Crystal, Symmetry, System, Functional, Remark, Result, experiment
Pt₂Au, #164, -, DFT-PBEsol, -, resistivity at 300 K 8.8 μΩ cm, -
CdSnSe, P3m1, -, DFT-PBEsol, -, density of states within about 0.4 eV of the Fermi level 0.353 states/eV per atom; highest zone-centre vibration of the computed cell 144.3 cm⁻¹, -
Eu₂O₂Se, #164, -, SevenNet-l3i5 (machine-learned potential), -, highest zone-centre vibration of the computed cell 424.4 cm⁻¹, -
NbSbO₅, #85, -, DFT (LDA), doubtful: it includes the strain energy of another functional's geometry, energy of formation -2.19 eV per atom, -
IrPdCuGa, #216, -, DFT-PBEsol, -, lowest optical phonon at the zone centre (negative if imaginary) 147.5 cm⁻¹, -
Zr3CN2, Cm, -, BLYP, -, calculated band gap 0.00 eV, -
Cu₃AgCl₄, #121, +1.6% biaxial strain in the (001) plane, DFT-HSE06, -, "calculated smallest direct gap 2.158 eV; energy relative to the unstrained cell 0.864 meV/atom; mean in-plane stress, positive in tension 0.393 GPa", -
Ga₂NAs, #26, -, AM05, -, density of states within about 0.4 eV of the Fermi level 0.057 states/eV per atom, -
MgCuGa, #107, on the lattice of MgPdGa, DFT-r2SCAN, -, mean distance to the nearest neighbour 2.650 Å; mean distance from the Cu site to its 14 nearest neighbours 2.917 Å, -
InGa3BSb5, R3m, -, DFT (LDA), -, density of states within about 0.2 eV of the Fermi level 0.057 states/eV per atom, -
V₃C₂Si, #194, on the lattice of Ti3C2Si, DFT-r2SCAN, doubtful, resistivity from phonons at 300 K (in the basal plane) 61.11 μΩ cm; resistivity from phonons at 300 K (along c) 173.7 μΩ cm; electron-phonon coupling constant λ 1.208; electrons' mean free path at 300 K 1.372 nm, -
K₂Cd₂STe₂, #12, -, N12-SX, -, calculated band gap 2.38 eV, -
delafossite AgAlO2, R-3m, +2.4% biaxial strain in the (10-10) plane, DFT-HSE06, -, volume 11.4 Å³ per atom, unstrained AgAlO2 (P63/mmc): volume = 11.09 Å³/atom (diffraction)
CaSc₂Au₃, #123, -, TM, -, volume 20.4 Å³ per atom, -
ordered Rb₀.₅K₂.₅P, #156, -1.5% biaxial strain in the (0001) plane, DFT-PBEsol, -, "energy relative to the unstrained cell 1.929 meV/atom; mean in-plane stress, positive in tension -0.608 GPa", -
Ga₃AlAs₃N, #25, -, DFT-PBEsol, without LO-TO splitting, top optical phonon 499 cm⁻¹, -
Ti₂MnFePt₄, #65, -, DFT (LDA), -, density of states within about 0.4 eV of the Fermi level 0.818 states/eV per atom; spin polarisation near the Fermi level -37.14 %; largest spin moment on one atom 3.056 μB, -
ordered Rb₀.₅Cs₀.₅Br, #166, -, BEEF-vdW, -, energy of formation -1.99 eV per atom, -
MgHgSi₂P₄, #82, -, DFT-HSE06, -, lattice constant a 5.667 Å; lattice constant c 10.43 Å; density 4.016 g/cm³; mean distance to the nearest neighbour 2.326 Å; mean distance from Si to its 4 nearest neighbours 2.253 Å, -
LaBrClI, Pm, -, DFT-PBEsol, -, lowest optical phonon at the zone centre (negative if imaginary) 62.49 cm⁻¹, -
Li₂H₆PtO₆, #147, -1.5% biaxial strain in the (0001) plane, HSE06+D3, -, lowest optical phonon at the zone centre (negative if imaginary) 162.4 cm⁻¹, -
LaMg₃, #194, -, PET-MAD-S 1.6 (machine-learned potential), -, volume 27.3 Å³ per atom, LaMg3 (Fm-3m): volume = 26.29 Å³/atom (diffraction)
Sc₄N₂O₃, #12, -, DFT-HSE06, -, calculated band gap 3.15 eV, -
CdPtH6, R-3, -, rSCAN, -, mean electron mass 0.34 electron masses, -
PbPtO₄, #10, -, DFT-PBEsol, -, density 10.49 g/cm³; mean distance to the nearest neighbour 2.024 Å; lattice constant a 4.754 Å; lattice constant b 3.263 Å; lattice constant c 4.759 Å; β of the conventional cell 91.63 °, -
TaNiSi4, R-3m, -, DFT-PBEsol, -, lowest optical phonon at the zone centre (negative if imaginary) 114.9 cm⁻¹, -
TaAu, #67, at 20 GPa, r2SCAN+SOC, -, volume 16.1 Å³ per atom, -
NbIrCo₂, #123, -, DFT-HSE06, -, elastic Debye temperature 521.4 K, -
CuAl2-type In₂Cu, -, -, HISS, without LO-TO splitting, top optical phonon 174 cm⁻¹, -
Mg₂HgTe₃, #9, -, DFT-HSE06, -, volume 34.3 Å³ per atom, -
CsGeO₆I, #149, -, PBEsol+D3, -, volume 16.8 Å³ per atom, -
K₄IClBr₂, #82, "+2.25% biaxial strain in the (001) plane, other dimensions held", DFT-PBEsol, -, lowest optical phonon at the zone centre (negative if imaginary) 36.35 cm⁻¹; mean electronic relative permittivity 2.082; long-wavelength refractive index (mean over directions) 1.443; birefringence (extraordinary less ordinary index) -0.004, -